Simulation summary

compound  symmetry  system  theory  result  experimental value
SrRuO3  R-3, No. 148  -  r²SCAN  bulk modulus 132 GPa  SrRuO3 (Pnma): bulk modulus 171.7 GPa (polycrystal, 97% dense, ultrasonic pulse-echo)
Li2NbO3  Immm, No. 71  -  r2SCAN+rVV10  shear modulus 103 GPa; Young's modulus 253 GPa  -
Na2ReO4  I4/mmm, No. 139  -  r²SCAN  formation energy -1.9 eV per atom  -
HgCd3TeS3  Cm  -  r2SCAN+rVV10  shear modulus 15 GPa; Young's modulus 40 GPa  -
Gd2Si2O7  P4_12_12, No. 92  -  HSE06  calculated band gap 6.6 eV  -
ZrRuTe  F-43m, No. 216  -  an optimally tuned hybrid (PBE-based, with a spin-orbit correction)  calculated excess of the least direct gap over the band gap, by the optimally tuned hybrid 0.05 eV  -
Cu(NO3)2  P2_1/c, No. 14  scheme: MBD-FI, parts: layers  HSE06 without dispersion (on r2SCAN+U+rVV10's structures)  exfoliation energy in HSE06 without a dispersion term -2.8 meV/Å²  -
Ca5H2Si2O8  P21/c  -  HSE06  calculated least direct gap 5.92 eV  -